Calculated properties

Crystal & Symmetry & System & Theory & Remark & Result & measured \\
\hline
RuSi2 & Fm-3m & on the lattice of CoSi2 & GGA-PBEsol & - & lowest optical phonon frequency at Γ (imaginary shown as negative) 391.5 cm^-1 & - \\
Fe$_6$Ge$_6$Hf & P6/mmm & - & optB88-vdW & - & density of states within about 0.4 eV of the Fermi energy 0.922 states/eV per atom; spin polarization P close to the Fermi level -25.24 %; maximum site-projected spin moment 1.796 μB & ordered moment = 1.9 μB (for Fe, powder neutron diffraction at low temperature) \\
AlCo$_4$Si & P$\bar{6}$m2 & - & GGA-PBE & - & E$_{form}$ -0.24 eV per atom & - \\
GaSe & - & two-dimensional (2D) nanosheet, +2% equibiaxial in-plane strain & MACE-MPA-0 (machine-learned potential) & - & strain energy E$_s$ 6.757 meV per atom; mean in-plane 2D stress (positive = tensile) 1.640 N/m & - \\
C$_2$N$_3$Nb$_4$V & P$\bar{6}$m2 & - & GGA-PBEsol & - & a-axis lattice constant 2.937 angstrom; c lattice constant 14.00 angstrom; mass density 7.754 g/cc; avg. NN distance r$_{NN}$ 2.180 angstrom & - \\
LiCr3O8 & Pnnm & - & GGA-PBEsol & not the ground state & E$_{form}$ -1.91 eV per atom & - \\
NbO$_4$Y & P2$_1$ & -2% equibiaxial strain in (001) & GGA-PBEsol & - & directionally averaged hole effective mass (harmonic mean) 1.673 m_e; strain energy E$_s$ 10.24 meV per atom; ⟨σ$_∥$⟩ (tension positive) -6.830 GPa & - \\
CuInS$_2$ & P3m1 & with the lattice vectors of ScCuS$_2$ & GGA-PBEsol & - & lowest optical phonon frequency at Γ (imaginary shown as negative) 81.89 cm^-1 & - \\
Al3GaSb2As2 & Cmm2 & +3.6% biaxial strain in the (001) plane, other dimensions held & PET-OMAD-S (machine-learned potential) & - & strain energy E$_s$ 24.90 meV per atom; ⟨σ$_∥$⟩ (tension positive) 3.970 GPa & - \\
Al$_6$TiW & C2/m & - & r²SCAN & - & mass density 5.409 g/cc; avg. NN distance r$_{NN}$ 2.680 angstrom; a-axis lattice constant 9.205 angstrom; unit-cell edge length b 3.777 angstrom; c lattice constant 7.627 angstrom; conventional unit cell angle β 114.3 deg & - \\
Ni2In-type CaH$_2$ & P6$_3$/mmc & - & GGA-PBEsol & - & energy relative to the Pnma phase 43.15 meV per atom & - \\
SrAlSnH & P3m1 & - & SCAN & - & electron effective mass 0.27 m_e & - \\
Hf3NiSi4 & Pm & +2.25% biaxial strain in the (010) plane & GGA-PBEsol & - & longest Hf–X distance (X = first-shell neighbor) 2.975 angstrom; strain perpendicular to the (010) plane -2.136 % & - \\
AlInN$_2$ & P$\bar{6}$m2 & - & GGA-PBEsol & - & a-axis lattice constant 3.555 angstrom; c lattice constant 4.599 angstrom; mass density 5.601 g/cc; avg. NN distance r$_{NN}$ 2.053 angstrom & - \\
MoPd2NiGe2 & P-4m2 & -2.4% biaxial strain in the (100) plane & MACE-MPA-0 (machine-learned potential) & - & volume 14.8 Å³ per atom & - \\
Sr2ZrTiO6 & I4/m & +3% biaxial strain in the (110) plane & GGA-PBE & doubtful & directionally averaged hole effective mass (harmonic mean) 1.874 m_e & - \\